Within MACE-MPA-0 (machine-learned potential), SnHf₃Ge₂Si₂O₁₆ in P1 (remark: doubtful: the cell and its end members may not have kept one structure) is found to have an E_mix (ref. Sn₂GeSiO₈ and Hf₂GeSiO₈, both C2) of 3.189 meV/atom.

An In atom occupying a Si lattice site in a sheet of SiTe₂ (14.3% In-doped) was studied in DFT-LDA, where its vacuum work function equals 4.96 eV.

Experiment gives MgTe (P63mc) a band gap of 3.49 eV (β, wurtzite, direct). wurtzite MgTe in P63mc was studied in DFT-LDA, where its computed lowest direct bandgap equals 2.149 eV.

zinc-blende AlP(110) surface in F4̄3m (7.8 Å thick) was studied in revPBE+D3(BJ), where its ionization potential (IP) equals 5.71 eV.

Sc4COCl4 in P2/m was studied in PBE+D3(BJ), where its density of electronic states g(E) within roughly 0.2 eV on either side of the Fermi level equals 0.307 states/eV per atom.

Within GGA-PBE, WN(101̄0) surface in P6₃mc (5.1 Å thick) (remark: doubtful) is found to have a density of electronic states g(E) within roughly 0.4 eV on either side of the Fermi level of 0.807 states/eV per atom.

In substituting for Zn in Mg2Zn2SiGeS8 in C2/m (1 in 4) was studied in PET-MAD-S 1.6 (machine-learned potential), where its substitution energy equals -0.11 eV.

Within GGA-PBEsol, a Te atom occupying a Sb lattice site (4-fold site) in β-SbO₂ in C2/c (1/12 substitution) is found to have a substitution energy of 2.27 eV.

As measured, GaP (cubic, F-43m) has a formation enthalpy of -102.5 kJ/mol (298 K). wurtzite GaP in P63mc was studied in revPBE (remark: doubtful: it includes the strain energy of another functional's geometry), where its formation energy equals -0.41 eV per atom.

As measured, TaS2 (Fmm2) has a volume of 35.06 Å³/atom (diffraction). TaS₂ in R3̄m was studied in PBE+D3(BJ), where its average volume per atom equals 18.7 Å^3/atom.

Within MACE-MPA-0 (machine-learned potential), a neutral Si-site vacancy in SnGe₆Si in P3m1 (32-atom supercell, elemental reference states) is found to have an energy of formation of 0.42 eV.

In the lab, PbS0.5Se0.5 (alloy, Fm-3m) shows a band gap of 0.33 eV (300 K). Pb₂SSe in R3̄m was studied in GGA-PBEsol, where its computed lowest direct bandgap equals 0.399 eV.

Within HSE06@PBE, Zn₃Mg₃SSe₅(010) surface in Cm (6.2 Å thick) is found to have a computed electronic band gap of 3.27 eV.

Within GGA-PBE, Al5Ga3B2As10 in R3m is found to have an average volume per atom of 22.0 Å^3/atom.

Within MACE-MPA-0+D3(BJ) (machine-learned potential), a neutral Te vacancy (site 2 of 2) in ThTe2I2 in C2/m (30-atom cell, from the pure elements) is found to have an energy of formation of 0.77 eV.

AlGaP₂(112̄0) surface in R3m (7.7 Å thick) was studied in RPBE, where its ionization potential (IP) equals 5.54 eV.

AlTh₂(101) surface in I4/mcm (13.5 Å thick) was studied in r2SCAN meta-GGA, where its surface energy per unit area equals 1.30 J/m².

Within r2SCAN meta-GGA, a Sn atom occupying a Sb lattice site (site 2 of 3) in GeBiSb₃Se₇ in P3m1 (1/12 substitution) is found to have a computed max. energy gap near EF of 0.215 eV and a computed energy of the lowest unoccupied state relative to the highest occupied state of 0.000 eV.

NiAs-type VP in P6₃/mmc was studied in GGA-PBE, where its density of electronic states g(E) within roughly 0.2 eV on either side of the Fermi level equals 0.649 states/eV per atom and its ⟨vF⟩ equals 2.339 10⁵ m/s.

When KTa0.5Nb0.5O3 (alloy) is measured, the band gap is 3.6 eV. NbTaK₂O₆ in P4/mmm was studied in HSE03, where its computed max. energy gap near EF equals 2.737 eV and its computed energy of the lowest unoccupied state relative to the highest occupied state equals 2.737 eV.

Experiment gives NiTh (Pnma) a volume of 21.61 Å³/atom (diffraction). Within PET-OMat-S (machine-learned potential), NiTh in Pnma is found to have an average volume per atom of 21.5 Å^3/atom.

PtPdZrHfSi₂ in Pmc2₁ was studied in MACE-MPA-0 (machine-learned potential), where its formation energy equals -1.07 eV per atom.

Within DFT-LDA, a (001) film of Ni2Cu3 (about 12 Å thick ({110} on the underlying cubic axes), with Au for the outermost Cu) (remark: doubtful) is found to have a density of electronic states g(E) within roughly 0.2 eV on either side of the Fermi level of 0.871 states/eV per atom.

A N atom occupying an O lattice site in alpha-Al₂O₃ (1/24 substitution) was studied in r2SCAN meta-GGA, where its cell spin magnetic moment equals 1 Bohr magnetons and its maximum spin magnetic moment on a single atom equals 0.593 Bohr magnetons.